First-principles data

* trigonal IrBaGeO6 (P312, #149): PBEsol (remark: doubtful) mean atomic volume 14.5 Å3/atom
* tetragonal Al5Co4Ir (P4/mmm, #123): vdW-DF3-opt1 mean atomic volume 11.7 Å3/atom
* orthorhombic MnV11 (Immm, #71): r2SCAN mean atomic volume 13.0 Å3/atom
* Ba2SrIn2As4 (C2/m), +1.6% biaxial strain in the (001) plane: PET-OMat-S (machine-learned potential) mean atomic volume 31.7 Å3/atom
* orthorhombic Ni2Co3Fe3 (Fmmm, #69): PBEsol mean atomic volume 10.7 Å3/atom
* monoclinic Zn2CsI5 (C2, #5): GAM mean atomic volume 46.6 Å3/atom
* Mg3Sn3Se2Te4 (C2/m), +3% uniaxial strain along [001]: HSE06 mean atomic volume 28.3 Å3/atom
* monoclinic BAl3As2P2 (Pm, #6): PBEsol mean atomic volume 19.1 Å3/atom
* fergusonite NbYO4 (C2/c, #15): HSE06 mean atomic volume 12.2 Å3/atom [experiment: volume 12.22 Å³/atom (diffraction)]
* tetragonal GaAg3Te4 (I-42m, #121): r2SCAN mean atomic volume 30.8 Å3/atom
* orthorhombic Cu3SnO4 (Amm2, #38): PBEsol mean atomic volume 12.5 Å3/atom
* AgBr4 (C2/m): rev-vdW-DF2 mean atomic volume 33.9 Å3/atom